Calculated properties

Formula  Symmetry  System  expt.  Method  Calculated VBM–CBM gap [eV]
CsLiTeCl6  P312  at 8 GPa  -  revPBE0  3.6
ordered Ga₀.₆Al₀.₄As₀.₈Sb₀.₂  Cm  -  -  HSE06  1.5
chalcopyrite CuBS₂  -  +1% strain along [110], no Poisson relaxation  unstrained CuBS2 (I-42d): band gap 3.61 eV (powder, UV-Vis diffuse reflectance)  HISS  3.2
3R-NbS₂  R3m  (0001)-plane biaxial strain: +1%  unstrained NbS2 (P63/mmc): band gap 0 eV (a metal, no gap)  r2SCAN  0.0
Au1 Ni2 Pt3  P4/mmm  -  -  HISS  0.0
Ga1 Hf1 V1  P4/nmm  -  -  HISS  0.0
In1 Ni1 Pt1 Sc1  I4̄m2  -  -  PBEsol+DMFT  0.0
Al4 Ir1 Pt1  C2/m  -  -  HSE06  0.0
ordered Mg₀.₆Zn₀.₄O  I4/mmm  strained +3.6% in shear between [001] and [100]  -  B3LYP  4.4
Sn1 Sr1 Te2  R3̄m  -  -  HSE06  1.7
In2 N5 Sc2 Y1  Cm  (001)-plane biaxial strain: +4.5%  -  HSE06  2.4
Al2GaP3  P3m1  -  -  HSE06  2.3
Cu1 Ge2 La2 Pd1  P6̄m2  under 1.5 GPa  -  optPBE-vdW  0.0
Ta1 Ti1 W2  C2/m  -  -  WC  0.0
Ag3AuSn2  P-3m1  on the lattice of Pd3AuSn2  -  HSE06  0.0
N2 Ti1 W1 Zr1  Cc  -  -  vdW-DF-cx  0.0